alpha-elemental boron, +0.75% uniaxial strain along [1-100] by GGA-PBEsol (remark: without LO-TO splitting) -> highest phonon wavenumber at q = 0 (without LO–TO splitting) 1182 1/cm
ordered Cs0.5Rb0.5Au in Fm-3m by GGA-PBEsol -> atomic volume 32 Å^3/atom
Al2Ga3InP6 in Cm by GGA-PBE -> D_calc 3.590 g/cm³, avg. NN distance rNN 2.392 angstrom, a 20.50 angstrom, length of lattice vector b 3.946 angstrom, c-axis length 6.839 angstrom, lattice parameter β (conventional cell) 109.4 °
GaNi2Zn in Pmm2, +1.5% uniaxial strain along [001] by GGA-PBE -> atomic volume 12 Å^3/atom
L10 MnPd in P4/mmm by DFT-LDA (remark: not the ground state) -> total magnetic moment per atom 2.2 Bohr magnetons per atom
BaLi2O7Ta2 in I4/mmm, -1.5% uniaxial strain along [110] by GGA-PBEsol -> atomic volume 12 Å^3/atom
Al6AsSb5 in Cm by PBE+D3 -> theoretical energy band gap 0.9 eV
C3NbTaW in Imm2 by GGA-PBE (remark: doubtful: it includes the strain energy of another functional's geometry) -> heat of formation -0.4 eV atom⁻¹
AuInSSe in R3m by DFT-LDA (remark: doubtful: it includes the strain energy of another functional's geometry) -> heat of formation -0.3 eV atom⁻¹
anatase titania in I41/amd, -1% biaxial strain in the (001) plane by GGA-PBE -> atomic volume 12 Å^3/atom; vs measured: unstrained TiO2 (I41/amd): volume 11.17 Å³/atom (diffraction)
La3NbO7 in Cmcm, +1% biaxial strain in the (001) plane by PET-OMat-S+D3(BJ) (machine-learned potential) -> atomic volume 15 Å^3/atom; vs measured: unstrained La3NbO7 (Cmcm): volume 15.01 Å³/atom (diffraction)
ordered Si0.5Ge2.5N4 in Pm, +0.75% shear strain between [010] and [001] by GLLB-SC (remark: doubtful) -> hole eff. mass (directional harmonic avg.) 8.862 m₀